Crystal  Space group  Case  experiment  Functional  Remark  Result
NaPb  P4/mmm, tetragonal  -  -  PBE  without LO-TO splitting  highest optical phonon frequency at Γ 154 cm⁻¹
TaAs  I41md  -  -  PBEsol  -  minimum optical phonon frequency ω_min at the Γ point (imaginary modes negative) 125.2 cm⁻¹
PbGe9  R3m, rhombohedral  -  -  LDA  -  crystallographic density Dx 5.988 g cm⁻³; mean nearest-neighbour distance 2.462 Å; lattice constant a 4.055 Å; unit cell dimension c 50.30 Å; average distance from the Pb site to its 4 nearest neighbors 2.640 Å
PbHgSe2  -  two-dimensional (2D) nanosheet, -0.75% biaxial strain in its plane  -  r2SCAN  -  mean nearest-neighbour distance 2.701 Å; separation of the outermost nuclei along the surface normal 5.218 Å; shortest Hg–neighbor distance in the first coordination shell 2.566 Å; distance from mercury to the furthest atom in its first coordination sphere 2.566 Å
Ni3In2Sb2  Cm, monoclinic  +1.5% biaxial strain in the (010) plane  -  PET-OMat-S (machine-learned potential)  -  E_strained − E_unstrained 3.287 meV per atom; average in-plane stress (σxx + σyy)/2 (tensile > 0) 1.862 GPa
SnSi4C5  R3m, rhombohedral  -  -  PET-OMAD-S+D3(BJ) (machine-learned potential)  -  incompressibility 198 GPa
InGa3O6  Pc, monoclinic  -  -  PBEsol  -  crystallographic density Dx 6.891 g cm⁻³; mean nearest-neighbour distance 1.969 Å; lattice constant a 5.134 Å; unit-cell edge length b 5.247 Å; unit cell dimension c 9.091 Å; ∠(a, c) of the conventional cell 124.3 °
La4Zr3O12  R-3, rhombohedral  -1% biaxial strain in the (0001) plane  -  PBEsol  doubtful  hole effective mass (harmonic mean over directions) 1.148 m₀
Cu2CoAl  P3m1, trigonal  on the lattice of Ir2CoAl  -  revTPSS  -  calculated Eg 0.00 eV
MgNb2O6  P2_1/c, monoclinic  -  MgNb2O6 (Pbcn): volume = 11.31 Å³/atom (diffraction)  PBEsol  -  volume per atom 11.3 Å^3/atom
PdPtSe2  P-3m1  -  -  PBE  -  minimum optical phonon frequency ω_min at the Γ point (imaginary modes negative) 54.94 cm⁻¹
MgZn2O3  P3m1  at 2 GPa  MgZn2O3 (alloy, P63mc): band gap = 3.99 eV (film, optical transmission)  mBJ  -  calculated lowest direct band-gap energy E_dir 3.030 eV
Ba4Bi3  I-43d, cubic  +1.5% biaxial strain in the (111) plane, other dimensions held  -  PW91  doubtful  N(E) within ~0.4 eV of EF 0.620 states/eV per atom
Ga3Al3As2PSb3  P31c  -  -  PBE  -  crystallographic density Dx 4.430 g cm⁻³; mean nearest-neighbour distance 2.502 Å; lattice constant a 7.239 Å; unit cell dimension c 13.81 Å
AgBiSe2  P4/mmm, tetragonal  -  -  PBE  -  N(E) within ~0.2 eV of EF 0.274 states/eV per atom
CoNi3Si8  Cmmm, orthorhombic  +4.5% shear strain between [100] and [001]  -  PBEsol  -  mean nearest-neighbour distance 2.301 Å; shortest Si–neighbor distance in the first coordination shell 2.288 Å; distance from silicon to the furthest atom in its first coordination sphere 2.717 Å
GaAl2Sb3  P3m1  +2.4% biaxial strain in the (10-10) plane, other dimensions held  -  HSE03  -  calculated lowest direct band-gap energy E_dir 0.803 eV
AlSc3O6  Cm, monoclinic  -  -  PBE  -  conduction-band effective mass 1.64 m₀
GaSc2AlN4  P2/m, monoclinic  -  -  PBE  -  volume per atom 10.3 Å^3/atom
SnSiC2  P-4m2, tetragonal  +3% biaxial strain in the (110) plane, other dimensions held  -  PBE+D3  doubtful  calculated lowest direct band-gap energy E_dir 1.832 eV
EuLiO2  R-3m, rhombohedral  -  -  r2SCAN  doubtful: it includes the strain energy of another functional's geometry  ΔEf -2.66 eV/atom
PbGe2C  P3m1, trigonal  -  -  r²SCAN+rVV10  -  N(E) within ~0.2 eV of EF 0.457 states/eV per atom; average vF 6.689 10⁵ m/s
TiSi  Cmmm, orthorhombic  started as Amm2  -  PBE  doubtful: it includes the strain energy of another functional's geometry  relative energy E_rel (reference: Pnma structure) 244.3 meV per atom
Ba3Ti2SnO9  Pmm2, orthorhombic  -  -  MACE-MPA-0 (machine-learned potential)  -  volume per atom 13.8 Å^3/atom
CuC2N2Te2  -  two-dimensional (2D) nanosheet  -  LDA  doubtful  average distance from the Te site to the atoms in its nearest-neighbour shell 2.010 Å
Mg4CdNiO6  P2/m, monoclinic  -  -  PET-OMat-S (machine-learned potential)  -  polycrystalline shear modulus in the Voigt-Reuss-Hill approximation 92.95 GPa; VRH-averaged elastic modulus E 230.0 GPa
α-Ti  -  -  -  PBE  -  minimum optical phonon frequency ω_min at the Γ point (imaginary modes negative) 132.6 cm⁻¹
KLaZrTiO6  P2/m, monoclinic  -  -  PBE+U  -  volume per atom 13.3 Å^3/atom
La2ScAlO6  C2/m  -  -  LDA  -  hole effective mass (harmonic mean over directions) 1.389 m₀
ZrSi2N4  I-42d, tetragonal  -  -  PBE  -  εs 21.6
LiPd2Cu  Fm-3m, cubic  on the lattice of LiPd2Ge  -  PBE  doubtful  N(E) within ~0.2 eV of EF 0.431 states/eV per atom
In4BP4As  Imm2, orthorhombic  -  -  SCAN  doubtful: the gap is so narrow that the bands may be inverted  conduction-band effective mass 0.10 m₀